First-principles data

L11 AgSbTe₂; r2SCAN+rVV10 (remark: doubtful: it includes the strain energy of another functional's geometry); energy relative to the P4/mmm structure: -57.66 meV/atom
BeZn₂ (Amm2, #38), +1% biaxial strain in the (100) plane; DFT (PBE); density of states within about 0.2 eV of the Fermi level: 0.208 states/eV per atom; energy relative to the unstrained cell: 1.124 meV/atom; mean in-plane stress, positive in tension: 1.511 GPa
Re₃O₄ (R3̄m, #166), at 9 GPa; TPSS; density of states within about 0.4 eV of the Fermi level: 0.432 states/eV per atom
VS₂, two-dimensional crystal; DFT (PBE); electron affinity: 5.88 eV
InS (P6₃/mmc, #194); SevenNet-0+D3(BJ) (machine-learned potential); volume: 26.3 Å³/atom; vs observed: InS (Pnnm): volume = 23.29 Å³/atom (diffraction)
CoNiO₂ (P2/m, #10); DFT (PBEsol) (remark: doubtful: the run may have ended in a false, metastable or unconverged electronic or spin state); density of states within about 0.4 eV of the Fermi level: 0.975 states/eV per atom
Bi₂Te₂Se (R3̄m, #166); DFT-LDA (remark: without LO-TO splitting); highest zone-center phonon frequency: 153 cm-1; vs observed: highest zone-centre phonon = 154.6 cm⁻¹ (ordered tetradymite, quintuple layers Te-Bi-Se-Bi-Te, single crystal, 10 K, Raman scattering)
antifluorite K₂Te, at 3 GPa; DFT (r2SCAN); computed band gap: 2.94 eV
ordered Cd₀.₅Hg₀.₅Te (P3m1, #156), at 2 GPa; DFT (PBEsol); volume: 33.0 Å³/atom
K₂Na₃Ag₃Se₄ (Cm, #8); MACE-MPA-0 (machine-learned potential); volume: 29.1 Å³/atom
MgTaNbO₆ (P4₂nm, #102), +2.25% biaxial strain in the (001) plane; DFT (PBEsol); volume: 11.7 Å³/atom
BiVSe₄ (Cmcm, #63); DFT (PBEsol) (remark: without LO-TO splitting); highest zone-center phonon frequency: 374 cm-1
HfTi2SiO8 (Pmmm); LAK; computed band gap: 1.77 eV
CdGeN2 (R3m); DFT (PBE); density of states within about 0.2 eV of the Fermi level: 0.111 states/eV per atom
SiO₂ (I4/mmm, #139), at 9 GPa; non-SCC DFTB (tight binding); volume: 15.7 Å³/atom; vs observed: SiO2 (P3221) at ambient pressure: volume = 12.55 Å³/atom (diffraction)
ordered ZnSe₀.₅Te₀.₅ (R3m, #160), -2% biaxial strain in the (0001) plane; DFT (PBEsol); volume: 24.3 Å³/atom
HfSnO₄ (Pmn2₁, #31), at 20 GPa; DFT (PBE); lattice constant a: 3.168 Å; lattice constant b: 9.472 Å; lattice constant c: 4.604 Å; density: 8.682 g/cm³; mean distance to the nearest neighbour: 2.024 Å
NbSiC₂ (P6₃mc, #186); DFT (PBEsol); formation energy: 0.13 eV/atom
NbCrPb (P6̄2m, #189); MACE-MPA-0 (machine-learned potential) (remark: doubtful: it relaxed to a cell whose proportions differ from the given one's by over 8%); elastic constant C11: 116.4 GPa; elastic constant C12: 127.6 GPa; elastic constant C13: 94.43 GPa; elastic constant C33: 91.38 GPa; elastic constant C44: -54.31 GPa
Ta₂TiVSi₄ (P2/m, #10); PET-OMat-S (machine-learned potential); bulk modulus: 140 GPa
BaNbPO₂ (P4/mmm, #123); DFT (r2SCAN); elastic constant C33: 249.0 GPa; elastic constant C44: 55.40 GPa; Poisson's ratio (Hill average): 0.261; longitudinal speed of sound in a polycrystal: 6.445 km/s; transverse speed of sound in a polycrystal: 3.667 km/s; elastic Debye temperature: 469.3 K
In₃GaSe₂S₂ (P3m1, #156); PBE+D3(BJ); elastic constant C13: 13.27 GPa; elastic constant C33: 34.46 GPa; elastic constant C44: 9.79 GPa
LaYAl2O6 (P4/mmm), +0.75% shear strain between [110] and [001]; DFT (PBEsol); mean electron effective mass: 0.50 m_e
HfSnSSe₃ (P3m1, #156), at 4.5 GPa; B3LYP; computed band gap: 1.02 eV